DFT results

Formula & Space group & Theory & Result & lab value \\
\hline
NbF5 & C2/m & r²SCAN-L & a 9.606 angstrom; b 14.479 angstrom; c-axis length 5.041 angstrom; β 97.56 degrees & a = 9.486, b = 14.297, c = 4.989 Å (single crystal, 100 K, single-crystal XRD, on the paper's own axes) \\
Au₂HfAl & Fm-3m, #225 & PBE & a 6.617 angstrom & a = 6.55 Å (Cu2AlMn type, from two-phase alloy of this nominal composition, X-ray powder diffraction) \\
K2Au2SnS4 & P-1 & PBEsol & a 7.230 angstrom; b 8.198 angstrom; c-axis length 9.087 angstrom; α 72.19 degrees; β 83.21 degrees; unit-cell parameter γ 69.39 degrees & - \\
MnGeO₃ & Pbca, #61 & BEEF-vdW & a 5.560 angstrom; b 19.632 angstrom; c-axis length 9.456 angstrom & a = 5.477, b = 19.267, c = 9.248 Å (diffraction, on the paper's own axes) \\
LuCo₃ & R-3m, #166 & HSEsol & a 5.038 angstrom; c-axis length 23.409 angstrom & a = 4.955, c = 24.101 Å (PuNi3 type, X-ray diffraction) \\
tetragonal PdS & - & HSE06 & a 6.444 angstrom; c-axis length 6.617 angstrom & a = 6.43, c = 6.63 Å (tetragonal) \\
K₃Ta₂AsS₁₁ & Cc, #9 & optB86b-vdW & a 14.310 angstrom; b 12.387 angstrom; c-axis length 9.451 angstrom; β 100.13 degrees & - \\
Ni & Fm-3m & OFR2 & a 3.466 angstrom & a = 3.524 Å (face-centered cubic, 300 K) \\
Cs2CdGe3Se8 & P212121 & r²SCAN+D3 & a 7.732 angstrom; b 12.682 angstrom; c-axis length 17.861 angstrom & a = 7.705, b = 12.682, c = 17.821 Å (293 K, diffraction, on the paper's own axes) \\
Heusler Pd2HfAl & Fm-3m & r2SCAN & a 6.379 angstrom & a = 6.373 Å (polycrystal, powder X-ray diffraction) \\
defect chalcopyrite HgIn₂Se₄ & - & r²SCAN+D4 & a 5.902 angstrom; c-axis length 11.603 angstrom & a = 5.764, c = 11.8 Å \\
MoF₅ & C2/m, #12 & r2SCAN & a 9.584 angstrom; b 14.262 angstrom; c-axis length 5.150 angstrom; β 96.48 degrees & a = 9.472, b = 14.12, c = 5.086 Å (single crystal, 100 K, single-crystal XRD, on the paper's own axes) \\
Sm₂Ti₂O₅S₂ & I4/mmm, #139 & r²SCAN0 & a 3.795 angstrom; c-axis length 23.052 angstrom & a = 3.819, c = 22.964 Å (diffraction) \\
Pb₇Bi₄Se₁₃ & C2/m, #12 & r²SCAN+D4 & a 14.127 angstrom; b 4.241 angstrom; c-axis length 23.758 angstrom; β 96.81 degrees & a = 13.991, b = 4.262, c = 23.432 Å (300 K, on the paper's own axes) \\
KYbSiS4 & P21 & HSE06+D3 & a 6.240 angstrom; b 6.449 angstrom; c-axis length 8.340 angstrom; β 108.24 degrees & a = 6.316, b = 6.557, c = 8.571 Å (single crystal, 298 K, single-crystal X-ray diffraction, on the paper's own axes) \\
Pd & Fm-3m & AM05 & a 3.871 angstrom & a = 3.89 Å (cubic) \\